| crystal | symmetry | case | method | average volume per atom [Å3/atom] | experiment |
|---|---|---|---|---|---|
| orthorhombic Hf3WN6 (hafnium tungsten nitride) | Pna2_1, no. 33 | - | r²SCAN | 13 | - |
| Ag2NbO3 | R-3 | - | r2SCAN+rVV10 | 14 | - |
| orthorhombic Cd1 F2 O2 Te1 | Cmcm, no. 63 | - | r²SCAN | 15 | - |
| triclinic Cu2MnTiO6 (copper manganese titanium oxide) | P-1, no. 2 | - | r2SCAN+U | 10 | - |
| orthorhombic vanadium diantimonide | Pnnm, no. 58 | treated as non-magnetic | r²SCAN | 22 | VSb2 (I4/mcm): volume = 20.18 Å³/atom (293 K, diffraction) |
| tetragonal La2Fe3RhGe4 (lanthanum iron rhodium germanide) | P-4m2, no. 115 | - | r²SCAN | 18 | - |
| Sr4O3 | P4mm | - | r²SCAN | 23 | - |
| LiMg2MnN4 | Pmn21 | - | r2SCANh | 12 | - |
| monoclinic Br1 In3 Te4 | Cm, no. 8 | - | r2SCAN+rVV10 | 36 | - |
| Li3Sc5W12Si16 | P1 | - | GGA-PBEsol | 15 | - |
| orthorhombic Ag3ScZrTe5 (silver scandium zirconium telluride) | Pnma, no. 62 | - | r2SCAN+rVV10 | 26 | - |
| triclinic LuBiSnO6 (lutetium bismuth tin oxide) | P-1, no. 2 | - | r2SCAN+rVV10 | 12 | - |